First-principles data

- TaSiC2 (R-3m, #166): DFT (PBEsol) stiffness matrix element C13 128.5 GPa, stiffness matrix element C33 579.8 GPa, stiffness matrix element C44 137.8 GPa, directionally averaged bare plasma frequency 5.841 eV, basal-plane Drude plasma energy ħω_p 5.540 eV, ω_p ∥ c 6.400 eV
- CuAl (P63/mmc): r2SCAN meta-GGA stiffness matrix element C13 69.86 GPa, stiffness matrix element C33 280.0 GPa, stiffness matrix element C44 51.27 GPa, directionally averaged bare plasma frequency 6.814 eV, basal-plane Drude plasma energy ħω_p 6.857 eV, ω_p ∥ c 6.728 eV
- hexagonal close-packed Li: DFT (PBE) stiffness matrix element C13 4.78 GPa, stiffness matrix element C33 32.31 GPa, stiffness matrix element C44 4.06 GPa, directionally averaged bare plasma frequency 6.538 eV, basal-plane Drude plasma energy ħω_p 6.541 eV, ω_p ∥ c 6.532 eV [experimental value: Li (Im-3m): plasma energy = 6.4 eV (by fitting optical data), plasma energy = 6.4 eV (Drude fit to optical data)]
- B2NP (P3m1, #156): GFN1-xTB (tight binding) stiffness matrix element C13 80.10 GPa, stiffness matrix element C33 621.4 GPa, stiffness matrix element C44 149.1 GPa, ν (Hill average) 0.184, empirically estimated Vickers hardness 26.32 GPa, isotropic aggregate V_P 12.08 km s⁻¹
- delafossite CuAlO2 (R-3m): DFT (PBEsol) (remark: doubtful) stiffness matrix element C13 94.36 GPa
- Ir2CuAl (P4/mmm, #123): DFT (PBEsol) stiffness matrix element C13 212.4 GPa, stiffness matrix element C33 353.3 GPa, stiffness matrix element C44 158.4 GPa, ν (Hill average) 0.318, isotropic aggregate V_P 5.148 km s⁻¹, polycrystalline transverse sound velocity 2.659 km s⁻¹
- ordered Cd0.75Hg0.25S (P-4m2, #115): DFT (PBEsol) stiffness matrix element C13 55.16 GPa, stiffness matrix element C33 72.99 GPa, stiffness matrix element C44 25.58 GPa, ν (Hill average) 0.373, isotropic aggregate V_P 3.901 km s⁻¹, polycrystalline transverse sound velocity 1.758 km s⁻¹
- WC-type TaC (P-6m2, #187): DFT (PBEsol) stiffness matrix element C13 149.8 GPa, stiffness matrix element C33 786.0 GPa, stiffness matrix element C44 86.88 GPa, ν (Hill average) 0.296, isotropic aggregate V_P 5.988 km s⁻¹, polycrystalline transverse sound velocity 3.222 km s⁻¹ [experimental value: TaC (Fm-3m): Poisson's ratio = 0.24 (298 K)]
- RuAl (P63/mmc, #194): DFT (PBEsol) stiffness matrix element C13 157.5 GPa, stiffness matrix element C33 351.2 GPa, stiffness matrix element C44 69.44 GPa, ν (Hill average) 0.346, isotropic aggregate V_P 6.220 km s⁻¹, polycrystalline transverse sound velocity 3.015 km s⁻¹ [experimental value: RuAl (Pm-3m): Poisson's ratio = 0.28 (polycrystal, experimental column of Table 8)]
- TaRhCo2 (P4/mmm, #123): DFT (PBEsol) stiffness matrix element C13 198.4 GPa, stiffness matrix element C33 413.1 GPa, stiffness matrix element C44 198.4 GPa, directionally averaged bare plasma frequency 4.627 eV, basal-plane Drude plasma energy ħω_p 4.557 eV, ω_p ∥ c 4.764 eV
- 2H-Si0.5Ge0.5, (0001) plane strained biaxially by -0.8%: DFT (PBEsol) stiffness matrix element C13 32.17 GPa, stiffness matrix element C33 196.4 GPa, stiffness matrix element C44 45.11 GPa, strain-induced change in total energy 1.883 meV atom⁻¹, ⟨σ_∥⟩ (tension positive) -1.697 GPa, ν (Hill average) 0.226
- hexagonal Li3P: DFT (PBEsol) stiffness matrix element C13 3.73 GPa, stiffness matrix element C33 108.0 GPa, stiffness matrix element C44 25.82 GPa, ν (Hill average) 0.165, isotropic aggregate V_P 7.726 km s⁻¹, polycrystalline transverse sound velocity 4.896 km s⁻¹
- ordered Ga0.5Al0.5Sb (P-4m2, #115): DFT (PBEsol) stiffness matrix element C13 38.84 GPa, stiffness matrix element C33 80.98 GPa, stiffness matrix element C44 37.89 GPa, ν (Hill average) 0.261, empirically estimated Vickers hardness 4.533 GPa, isotropic aggregate V_P 4.367 km s⁻¹ [experimental value: Ga0.5Al0.5Sb (alloy, F-43m): Knoop hardness = 335 kgf/mm², or 3.29 GPa (polycrystal)]
- Al2NP (R-3m): DFT (PBEsol) stiffness matrix element C13 104.8 GPa, stiffness matrix element C33 319.5 GPa, stiffness matrix element C44 77.57 GPa, ν (Hill average) 0.336, isotropic aggregate V_P 8.033 km s⁻¹, polycrystalline transverse sound velocity 3.989 km s⁻¹
- YGa2 (P6/mmm, #191): DFT (PBEsol) stiffness matrix element C13 46.73 GPa, stiffness matrix element C33 96.03 GPa, stiffness matrix element C44 62.90 GPa, directionally averaged bare plasma frequency 4.891 eV, basal-plane Drude plasma energy ħω_p 5.165 eV, ω_p ∥ c 4.289 eV
- HgZn2Te3 (I-4m2): DFT (PBEsol) stiffness matrix element C13 39.21 GPa, stiffness matrix element C33 64.14 GPa, stiffness matrix element C44 27.28 GPa, ν (Hill average) 0.316, isotropic aggregate V_P 3.352 km s⁻¹, polycrystalline transverse sound velocity 1.740 km s⁻¹
- rutile-type SiO2, pressure: 8 GPa: DFT (PBEsol) stiffness matrix element C13 207.7 GPa, stiffness matrix element C33 759.4 GPa, stiffness matrix element C44 255.4 GPa, ν (Hill average) 0.228, isotropic aggregate V_P 12.00 km s⁻¹, polycrystalline transverse sound velocity 7.120 km s⁻¹ [experimental value: SiO2 (P42/mnm) at ambient pressure: C33 = 762 GPa (single crystal, Brillouin scattering), Poisson's ratio = 0.204 (ultrasonic sound velocities); SiO2 (stishovite (rutile structure), P42/mnm) at ambient pressure: C13 = 203 GPa (298 K); SiO2 (stishovite, P42/mnm) at ambient pressure: C44 = 258 GPa (Brillouin scattering), longitudinal speed of sound = 11.92 km/s (300 K), transverse speed of sound = 7.405 km/s (single crystal, 298 K, Hill average from single-crystal constants, Brillouin scattering)]
- YAlN2 (P3m1, #156): DFT (PBEsol) stiffness matrix element C13 113.9 GPa, stiffness matrix element C33 206.1 GPa, stiffness matrix element C44 34.99 GPa, ν (Hill average) 0.360, isotropic aggregate V_P 6.779 km s⁻¹, polycrystalline transverse sound velocity 3.166 km s⁻¹
- PtAlCu2 (I-4m2, #119): r2SCAN meta-GGA stiffness matrix element C13 169.7 GPa, stiffness matrix element C33 225.3 GPa, stiffness matrix element C44 80.51 GPa, directionally averaged bare plasma frequency 7.131 eV, basal-plane Drude plasma energy ħω_p 6.316 eV, ω_p ∥ c 8.530 eV
- Li2ZrN2 (P-3m1, #164), (0001) plane strained biaxially by -0.8%: DFT (PBEsol) stiffness matrix element C13 60.65 GPa, stiffness matrix element C33 204.4 GPa, stiffness matrix element C44 109.8 GPa, strain-induced change in total energy 1.664 meV atom⁻¹, ⟨σ_∥⟩ (tension positive) -3.311 GPa, ν (Hill average) 0.171
- ScGaAlN3 (I4mm, #107): DFT (PBEsol) stiffness matrix element C13 159.7 GPa, stiffness matrix element C33 374.5 GPa, stiffness matrix element C44 194.9 GPa, ν (Hill average) 0.217, isotropic aggregate V_P 9.095 km s⁻¹, polycrystalline transverse sound velocity 5.470 km s⁻¹
- GaYN2 (P-4m2, #115): DFT (PBE) stiffness matrix element C13 114.0 GPa, stiffness matrix element C33 166.1 GPa, stiffness matrix element C44 32.70 GPa, ν (Hill average) 0.378, isotropic aggregate V_P 5.904 km s⁻¹, polycrystalline transverse sound velocity 2.616 km s⁻¹
- TaWC (P3m1, #156): DFT (PBEsol) stiffness matrix element C13 195.1 GPa, stiffness matrix element C33 549.2 GPa, stiffness matrix element C44 165.3 GPa, directionally averaged bare plasma frequency 5.761 eV, basal-plane Drude plasma energy ħω_p 5.534 eV, ω_p ∥ c 6.191 eV
- TaCoCuAl (P4mm, #99): DFT (PBEsol) stiffness matrix element C13 148.3 GPa, stiffness matrix element C33 257.7 GPa, stiffness matrix element C44 132.2 GPa, directionally averaged bare plasma frequency 4.610 eV, basal-plane Drude plasma energy ħω_p 5.229 eV, ω_p ∥ c 3.011 eV